First-principles data

TiNbSi4 [F222] was studied in SevenNet-l3i5 (machine-learned potential), where its formation energy from the elements equals -0.57 eV/atom.
Within DFT (PBE), ScYAlN3 [Imm2] is found to have a directionally averaged hole effective mass (harmonic mean) of 0.424 m_e.
C2HfNb [P4/mmm] was studied in DFT (PBE), where its DOS within ~0.2 eV of E_F equals 0.296 states/eV per atom and its mean carrier speed at the Fermi energy equals 7.115 10⁵ m/s.
Within DFT (PBEsol), Cd2MgTe3 [Immm] (remark: doubtful) is found to have a DOS within ~0.2 eV of E_F of 0.300 states/eV per atom.
Within MS2, GaNi2Ru [Fm-3m] is found to have a calculated band gap of 0.00 eV.
Within PBE+D3(BJ), tungsten triselenide (WSe3) [P4/mbm] (-1.5% biaxial strain in the (001) plane) is found to have an energy difference ΔE with respect to the unstrained lattice of 1.051 meV per atom and an average in-plane normal stress (+ tensile, − compressive) of -0.310 GPa.
Within r2SCAN+rVV10, ZnCdPbO3 [P4mm] is found to have an atomic volume of 15.8 Å^3/atom.
Within PET-OMat-S+D3(BJ) (machine-learned potential), titanium(IV) oxide (TiO2) [Fd-3m] is found to have an incompressibility of 92 GPa. In the lab, TiO2 (phase not stated) shows a bulk modulus of 214 GPa (adiabatic).
B3 zinc monoxide was studied in DFT (PBEsol), where its Poisson's ratio (Voigt–Reuss–Hill average) equals 0.375, its polycrystalline longitudinal sound velocity equals 5.891 km/s, its transverse elastic wave velocity in the polycrystal equals 2.634 km/s and its elastic-constant Debye temperature T_D equals 388.1 K. In the lab, ZnO (P63mc) shows a longitudinal speed of sound of 6.4 km/s (300 K), a transverse speed of sound of 2.84 km/s (293 K) and a Debye temperature of 415 K. In the lab, ZnO (hexagonal, P63mc) shows a Poisson's ratio of 0.358 (polycrystal, 293 K).
Within DFT (PBE), O5SbTa [Pm] (+1.6% biaxial strain in the (100) plane) is found to have a directionally averaged hole effective mass (harmonic mean) of 2.084 m_e.
cubic perovskite CaCoO3 (at 12 GPa) was studied in DFT (PBEsol), where its unit-cell parameter a equals 3.633 Å, its crystal density equals 5.091 g/cc, its mean nearest-neighbour distance equals 1.967 Å, its shortest Ca nearest-neighbour distance equals 2.569 Å, its maximum distance from Ca to its first-shell neighbors equals 2.569 Å and its dilatation ΔV/V equals -5.632 %. When CaCoO3 (cubic perovskite, Pm-3m) at ambient pressure is measured, a = 3.734 Å.
Within SevenNet-l3i5 (machine-learned potential), RbSnF3 [Pm-3m] is found to have an atomic volume of 21.3 Å^3/atom. In the lab, RbSnF3 (P21/c) shows a volume of 20.64 Å³/atom (296 K, diffraction).
ordered Sn0.5Si0.5O2 [F-43m] (at 1.5 GPa) was studied in rigid-ion Morse (force field), where its atomic volume equals 22.2 Å^3/atom.
Within GFN1-xTB (tight binding), ordered AlP0.5As0.5 [P3m1] is found to have an atomic volume of 21.5 Å^3/atom.
Within DFT (PBEsol), ordered W0.2Mo0.8C [Amm2] is found to have a formation energy from the elements of -0.23 eV/atom.
CaO2TeTi [P3m1] (+4.5% shear strain between [0001] and [1-100]) was studied in SevenNet-0 (machine-learned potential), where its energy difference ΔE with respect to the unstrained lattice equals 3.522 meV per atom and its shear stress σ_s equals 1.524 GPa.
Within vdW-DF-cx, Mo3NbSe2Te6 [Imm2] (remark: doubtful) is found to have a DOS within ~0.4 eV of E_F of 0.334 states/eV per atom.
InNb6Tl [Pm-3] was studied in PET-OMat-S (machine-learned potential), where its frequency of the lowest Γ-point optical mode (negative values denote imaginary frequencies) equals 45.33 cm^-1.
niobium(III) nitride (NbN) [Fm-3m] was studied in PBEsol+SOC, where its DOS within ~0.2 eV of E_F equals 0.496 states/eV per atom.
Within SevenNet-l3i5 (machine-learned potential), Pt2P [P4/nmm] (remark: doubtful: it relaxed to a cell whose proportions differ from the given one's by over 8%) is found to have an atomic volume of 16.1 Å^3/atom.
Within HSEsol, MgNaP [P6_3mc] is found to have a calculated band gap of 1.46 eV.
Within DFT (PBE), a sheet of Sb2S3 (+0.8% uniaxial strain along a shortest lattice vector) is found to have a mean nearest-neighbour distance of 2.720 Å, a height difference Δz between the highest and lowest atoms of 6.495 Å, a shortest S nearest-neighbour distance of 2.673 Å, a maximum distance from S to its first-shell neighbors of 2.910 Å and a transverse in-plane strain ε_trans of -0.222 %.
Al2LaO6Y [R32] (+1.2% biaxial strain in the (0001) plane) was studied in PET-OMat-S (machine-learned potential), where its atomic volume equals 11.0 Å^3/atom.
YLuO3 [P3m1] (+2% biaxial strain in the (11-20) plane, other dimensions held) was studied in HSE06@PBE, where its calculated minimum direct band gap equals 5.641 eV.